Calculated properties

crystal & space group & case & functional & result & measured \\
\hline
GeSnY & Cmcm & element: Sn & a learned potential, harmonic, on a structure that the potential relaxed and DFT didn't & lowest optical phonon at Γ (negative if imaginary) by a learned potential 64 cm⁻¹; highest phonon at Γ without the LO shift by a learned potential 210 cm⁻¹; lowest phonon among the waves that double the cell (negative if imaginary) by a learned potential 46 cm⁻¹; most imaginary phonon (negative, or 0 if there is none) by a learned potential 0 cm⁻¹; top of the phonon spectrum by a learned potential 210 cm⁻¹; mean phonon frequency by a learned potential 131 cm⁻¹ & - \\
B4Mn2Sc & Immm & - & r2SCAN meta-GGA & density 5.12 g/cm³; energy above competing phases 64 meV/atom; cohesive energy 5.63 eV/atom; states at Fermi level 0.28 per eV per atom & - \\
KPd2Si2 & I4/mmm & wavelength: 633, thickness: 10 & PBE, for the best-conducting or the mean polarisation & energy of the lowest plasmon for the best-conducting or the mean polarisation 13.30 eV & - \\
Cu3KS2 & C2/m & - & HSE06 hybrid DFT & calculated least direct gap 1.62 eV & band gap 1.46 eV (powder, UV-vis absorption) \\
Ca2Nb3O10Tl & P2_1/c & - & r2SCAN meta-GGA & mean electron effective mass 0.67 electron masses & - \\
IrInSn & F-43m & - & anisotropic Eliashberg theory in PBEsol & superconducting temperature by anisotropic Eliashberg theory 1.3 K & - \\
CaPTl & P6_3/mmc & - & r2SCAN+rVV10 & formation energy -0.65 eV per atom & - \\
O8SiSn6 & F-43m & - & r2SCAN+rVV10 & volume 18.2 Å³ per atom & O8SiSn6 (P63mc): volume 18.77 Å³/atom (diffraction) \\